AsLaSe [Pnma, no. 62] by HSE06 → calculated VBM–CBM gap 0.00 eV
AgMgP [P63/mmc, no. 194] by r²SCAN → calculated VBM–CBM gap 0.00 eV
Pd3Te2 [Ibam, no. 72] by HSE06 → calculated VBM–CBM gap 0.00 eV
RbGeB3O7 [Pna21] by r²SCAN → calculated VBM–CBM gap 5.49 eV
C7H13Cl3HgN2 [Cc, no. 9] by HSE06 → calculated VBM–CBM gap 4.48 eV
Ag2Se (disilver selenide) [Pnma, no. 62] by HSE06 → calculated VBM–CBM gap 0.29 eV [experiment: Ag2Se (β): band gap = 0.07 eV]
AsBa2MgSb [Cmc21, no. 36] by HSE06 → calculated VBM–CBM gap 1.37 eV
Na2W4O13 (sodium tetratungstate) [C2/m, no. 12] by HSE06 → calculated VBM–CBM gap 2.55 eV [experiment: Na2W4O13 (P-1): band gap = 3.1 eV]
LiMg2NpO6 [R3, no. 146] by HSE06 → calculated VBM–CBM gap 3.05 eV
N6NbTh3 [Cmc21, no. 36] by HSE06 → calculated VBM–CBM gap 0.00 eV
C17H13AgClN3O4S [P-1, no. 2] by HSE06 → calculated VBM–CBM gap 2.74 eV
BrP7Sr2 [P21/m, no. 11] by HSE06 → calculated VBM–CBM gap 2.16 eV
Fe4VY [F-43m, no. 216] by HSE06 → calculated VBM–CBM gap 0.00 eV
BaSr3Ca8 [Cm] by r²SCAN → calculated VBM–CBM gap 0.00 eV
PmS6Tm3 [P21/m, no. 11] by HSE06 (remark: 4f levels left out) → calculated VBM–CBM gap 1.81 eV
OSiSr3 [Imma, no. 74] by HSE06 → calculated VBM–CBM gap 0.57 eV [experiment: OSiSr3 (Pnma): optical gap = 0.84 eV (from a Tauc plot for a direct gap, at room temperature, by diffuse reflectance, on a pressed powder)]